DFT results

At the PBE0@PBE level, orthorhombic Sn2BiTaO6 (space group Pmm2) shows a calculated E_g of 3.14 eV.

According to DFT-HSE06, a nanosheet of GeSb2STe3 has a calculated E_g of 0.46 eV.

According to revTPSS, orthorhombic Mg3Mn4O7 (space group Immm) ((100)-plane biaxial strain: -3.6%, cell clamped out of plane) has a calculated E_g of 0.00 eV.

At the PBE+D3(BJ) level, WMoTe4 (space group P21/m) (-3.6% uniaxial strain along [010], other dimensions held) shows a calculated E_g of 0.00 eV.

According to DFT-HSE06, willemite-II Si3N4 has a calculated E_g of 5.53 eV. In the lab, Si3N4 (amorphous) shows a band gap of 5.0 eV (stoichiometric).

According to r2SCAN+SOC, hexagonal ordered Ta0.5Nb0.5C (space group P-6) (biaxially strained by -2.4% in the (0001) plane) has a calculated E_g of 0.00 eV.

At the DFT-HSE06 level, monoclinic TaNbO5 (space group P21/m) shows a calculated E_g of 3.29 eV.

According to rSCAN, h-BN has a calculated E_g of 4.07 eV. As measured, it has a band gap of 5.97 eV (hexagonal, single crystal).

According to DFT-PBE, orthorhombic Ge2ZrO6 (space group Immm) has a calculated E_g of 0.56 eV.

According to GW (G0W0 from PBE), Al2AsSb (space group P3m1) (+2% uniaxial strain along [0001]) has a calculated E_g of 0.68 eV.

At the DFT-PBEsol level, Li4SnCO6 (space group C2) (at 16 GPa) shows a calculated E_g of 3.73 eV.

At the DFT-r2SCAN level, MoSSe (space group P63mc) shows a calculated E_g of 0.78 eV. Experimentally, MoSSe (P3m1) has an optical gap of 1.78 eV (film, 1 layer, 0 K, photoluminescence of the neutral exciton).